First-principles data

PdIrGe [P6_3mc]
functional: HISS
volume: 14.8 Å³ per atom

Al4NP2Sb [P-4m2], biaxial ε∥ = -1.6%, (110) plane
functional: HSE
volume: 18.6 Å³ per atom

Ga2Al [P4/mmm]
functional: SCAN
volume: 17.7 Å³ per atom

Pd2AuSn2 [C2/m]
functional: r²SCAN
volume: 19.8 Å³ per atom

Sc2GeSb2Te7 [P-3m1]
functional: SCAN+rVV10
volume: 30.8 Å³ per atom

SnPtS2Se2 [Cm]
functional: rev-vdW-DF2
volume: 22.5 Å³ per atom

In2AlAsSb2 [P3m1], biaxial ε∥ = +1%, (0001) plane
functional: LC-ωPBE
volume: 29.6 Å³ per atom

SnTiSiGeO7 [P1]
functional: GGA-PBEsol
volume: 12.2 Å³ per atom

Hf3ZrV2N6 [P-6m2]
functional: MS-PBEl
volume: 10.7 Å³ per atom

Cu2ZnSnS2Te2 [Fmm2]
functional: r²SCAN
volume: 24.0 Å³ per atom

3R-AgGaO2, -2% axial strain in the [0001] direction
functional: r²SCAN
volume: 11.9 Å³ per atom
experimental value: unstrained AgGaO2 (Pna21): volume = 13.59 Å³/atom (293 K, diffraction)

SnPtGe [F-43m]
functional: SOGGA
volume: 20.0 Å³ per atom

BePbGe2P4 [I-4]
functional: HISS
volume: 21.1 Å³ per atom

AgPt [P4/mmm], superlattice, 3/3 stacking
functional: PET-OMAD-S (machine-learned potential)
volume: 15.7 Å³ per atom

WInO4 [P2_1/c], -1.2% axial strain in the [100] direction
functional: SevenNet-0 (machine-learned potential)
volume: 12.7 Å³ per atom

L12 MnNi3
functional: PET-OMat-S (machine-learned potential)
volume: 11.2 Å³ per atom
experimental value: volume = 11.60 Å³/atom (diffraction)